According to HSE06@PBE, the (110) surface plane of cubic GaN (6.4 Å film) has a calculated direct gap Eg,dir of 2.731 eV. As measured, bulk GaN (zincblende, F-43m) has a band gap of 3.3 eV (0 K, direct).

At the HSE level, a two-dimensional (2D) nanosheet of HfPt3Se4Te4 in P3m1, No. 156 (1 layer) shows a calculated direct gap Eg,dir of 1.239 eV.

According to r²SCAN+D3(BJ), In4Se3S in Cm has a calculated direct gap Eg,dir of 0.944 eV.

According to r²SCAN, the (11-20) surface plane of In2NAs in R3m, No. 160 (7.7 Å film) has a calculated direct gap Eg,dir of 0.562 eV.

According to rev-vdW-DF2, a sheet of Pd2TeSe3 in P21 (1 layer) has a calculated direct gap Eg,dir of 1.372 eV.

According to HSE06@PBE, the (100) surface plane of HgZn2Se3 in Imm2, No. 44 (8.2 Å film) has a calculated direct gap Eg,dir of 2.216 eV.

At the HSE06@PBE level, a two-dimensional (2D) nanosheet of alpha-GeSe in Pnma, No. 62 (4 layers) shows a calculated direct gap Eg,dir of 1.335 eV. When GeSe (Pnma) is measured, the smallest direct gap is 1.52 eV (nanostructure, 4 layers, diffuse reflectance).

According to DFT-LDA, the (010) surface plane of Ge2BiSbTe5 in Cm, No. 8 (6.1 Å film) has a calculated direct gap Eg,dir of 0.780 eV.